{"compound": "GaO4Ta", "space_group": "C2/m", "system": "(100) surface plane, 18.0-Å-thick slab", "method": "DFT-r2SCAN", "calculated electronic band gap [eV]": 2.13, "lab value": "bulk GaO4Ta (P2/c): band gap 4.61 eV (powder, diffuse reflectance)"}
{"compound": "AgY4Zn", "space_group": "P4/mmm", "system": "(110) surface plane, 5.0-Å-thick slab", "method": "DFT (LDA)", "calculated electronic band gap [eV]": 0.00}
{"compound": "Zr3Ni", "space_group": "Cmcm", "system": "(110) surface, 12.3 Å film", "method": "HSEsol", "calculated electronic band gap [eV]": 0.00}
{"compound": "Mg2Se3TeZn2", "space_group": "Cm", "system": "(010) surface plane, 6.3-Å-thick slab", "method": "HISS", "calculated electronic band gap [eV]": 3.52}
{"compound": "SiTi", "space_group": "Cmmm", "method": "DFT-HSE06", "calculated electronic band gap [eV]": 0.00, "lab value": "SiTi (Pnma): band gap 0 eV (metallic, no gap)"}
{"compound": "BaRhCu2", "space_group": "R-3m", "method": "DFT-HSE06", "calculated electronic band gap [eV]": 0.00}
{"compound": "Sc6RuP2", "space_group": "P-62m", "system": "(10-10) surface, 6.2 Å film", "method": "HSEsol+SOC", "calculated electronic band gap [eV]": 0.00}
{"compound": "As2Ga3InN2", "space_group": "Cm", "system": "(010) surface plane, 7.2-Å-thick slab", "method": "r2SCAN+D3(BJ)", "calculated electronic band gap [eV]": 0.62}
{"compound": "I2La2Pb", "space_group": "P-3m1", "system": "two-dimensional crystal, 3L", "method": "HISS+SOC", "calculated electronic band gap [eV]": 0.23}
{"compound": "GeMn2", "space_group": "P63/mmc", "system": "(10-10) surface plane, 14.2-Å-thick slab", "method": "DFT-HSE06", "calculated electronic band gap [eV]": 0.00}
{"compound": "GeSi5", "space_group": "P2/c", "method": "BLYP", "calculated electronic band gap [eV]": 0.73}
{"compound": "AlLa4SbSe2", "space_group": "P2/m", "method": "DFT-HSE06", "calculated electronic band gap [eV]": 0.00}
{"compound": "FeZn2", "space_group": "I4/mmm", "system": "(110) surface plane, 3.6-Å-thick slab", "method": "DFT-r2SCAN", "calculated electronic band gap [eV]": 0.00}
{"compound": "La2OS2", "system": "(010)-cut slab, thickness ≈ 8 Å, indices referred to the ordered cell, Te substituted for the outermost S", "method": "HISS", "calculated electronic band gap [eV]": 1.56}
{"compound": "BCCoZr", "space_group": "P4/nmm", "system": "(100) surface plane, 10.1-Å-thick slab", "method": "DFT-HSE06", "calculated electronic band gap [eV]": 0.00}
{"compound": "Ag2SiS3", "space_group": "Cmc21", "system": "(100) surface, 5.7 Å film", "method": "HLE17", "calculated electronic band gap [eV]": 2.76}
{"compound": "HgINO3", "space_group": "Pnma", "system": "two-dimensional crystal, 2L", "method": "HSEsol", "calculated electronic band gap [eV]": 3.74}
{"compound": "CaCuRuSi2", "system": "(100)-cut slab, ca. 8 Å thick", "method": "HSE12s", "calculated electronic band gap [eV]": 0.00}
{"compound": "Bi4Se5Te", "space_group": "Cm", "method": "DD-PBE0", "calculated electronic band gap [eV]": 0.51}
{"compound": "Li2ZnSi", "space_group": "P63/mmc", "system": "(0001) surface, 12.2 Å film", "method": "DFT-PBEsol", "calculated electronic band gap [eV]": 0.00}
{"compound": "C2Hf4N3Zr", "space_group": "C2/m", "system": "(100) surface plane, 9.3-Å-thick slab", "method": "HSE12", "calculated electronic band gap [eV]": 0.00}
{"compound": "Na2Se4SiZn", "space_group": "I-4", "method": "DFT-r2SCAN", "calculated electronic band gap [eV]": 2.84}
{"compound": "Nb2Rh", "space_group": "I4/mcm", "system": "(101) surface plane, 4.0-Å-thick slab", "method": "DFT-HSE06", "calculated electronic band gap [eV]": 0.00}
{"compound": "Al3GeMg3PdSn", "space_group": "P-6", "method": "WC", "calculated electronic band gap [eV]": 0.00}
{"compound": "FePt2W", "space_group": "P4/mmm", "system": "(110) surface plane, 3.8-Å-thick slab", "method": "HSEsol", "calculated electronic band gap [eV]": 0.00}
{"compound": "AuPSr", "space_group": "Cmc21", "method": "DFT-HSE06", "calculated electronic band gap [eV]": 0.63}
{"compound": "Al2NP", "space_group": "Cm", "method": "DFT-r2SCAN", "calculated electronic band gap [eV]": 0.54}
{"compound": "Cd4ZnS4Se", "space_group": "Imm2", "system": "(010) surface, 8.1 Å film", "method": "r2SCAN+D3(BJ)", "calculated electronic band gap [eV]": 1.96}
{"compound": "Ag2Cr2SiS6", "space_group": "C2/m", "system": "(010) surface, 10.2 Å film", "method": "HSE12", "remark": "not the ground state", "calculated electronic band gap [eV]": 2.02}
{"compound": "C2NbTa2W", "space_group": "P3m1", "method": "vdW-DF3-opt2", "calculated electronic band gap [eV]": 0.00}
{"compound": "Au2BaGa2Hf", "space_group": "P-6m2", "system": "(11-20) surface plane, 8.9-Å-thick slab", "method": "DFT-r2SCAN", "calculated electronic band gap [eV]": 0.00}
{"compound": "Al3Ru", "space_group": "P42/mnm", "system": "(001) surface plane, 9.8-Å-thick slab", "method": "TM", "calculated electronic band gap [eV]": 0.00}